{"formula": "LiScSb", "sg": "P4/nmm", "xc": "r2SCAN+rVV10", "bulk modulus B_0 [GPa]": 34}
{"formula": "Sr16Al24O48NSe3", "sg": "F-43m", "xc": "r2SCAN", "mean atomic volume [Å³ per atom]": 17}
{"formula": "ordered Sn0.25Ge0.75O2", "sg": "P3221", "case": "ion: Cu, by: interstitial, directions: 1", "xc": "a learned potential (on structures that it relaxed and DFT didn't)", "MLIP migration barrier of interstitial Cu along the lowest-energy path [eV]": 0.21}
{"formula": "USb2O6", "sg": "C2/m", "xc": "r2SCAN+D4", "calculated energy gap [eV]": 1.4}
{"formula": "Zr2ON2", "sg": "C2/m", "xc": "HSE06", "magnetic moment per atom [μB per atom]": 0.0}
{"formula": "alpha-lithium gallate", "sg": "R-3m", "xc": "r2SCAN", "bulk modulus B_0 [GPa]": 141}
{"formula": "ordered InSb0.75As0.25", "sg": "P-43m", "xc": "QSGW", "E_g^dir (QSGW) [eV]": 0.29}
{"formula": "ZrPdIn2", "sg": "Cmcm", "xc": "r2SCAN", "D_calc [g/cm³]": 8.74, "formation energy ΔE_cp relative to the most competing phases [meV per atom]": 82, "energy of cohesion [eV per atom]": 4.13, "DOS(E_F) [per eV per atom]": 0.60}
{"formula": "ScHf5N5 (201)", "sg": "C2/m", "xc": "LDA", "electron work function [eV]": 3.0}
{"formula": "ordered Ta2.5Nb0.5C2 (11-2)", "sg": "C2/m", "xc": "PBEsol", "electron work function [eV]": 4.0}
{"formula": "Ag3AsSe3", "sg": "R3c", "xc": "r2SCAN", "mean atomic volume [Å³ per atom]": 24, "lab value": "volume = 23.06 Å³/atom (diffraction)"}
{"formula": "InNb3O9 (10-2)", "sg": "P21/m", "xc": "r2SCAN", "specific surface energy [J m-2]": 0.8}
{"formula": "ZrPd", "sg": "Cmcm", "xc": "r2SCAN", "bulk modulus B_0 [GPa]": 147}
{"formula": "SnNbS2", "sg": "P63/mmc", "xc": "r2SCAN", "bulk modulus B_0 [GPa]": 78}
{"formula": "pyroxene-type BiGaO3", "xc": "G0W0 with spin-orbit coupling", "calculated energy gap [eV]": 3.3}
{"formula": "LaHfSbO6", "sg": "P312", "xc": "r2SCAN", "ΔE_f [eV per atom]": -3.0}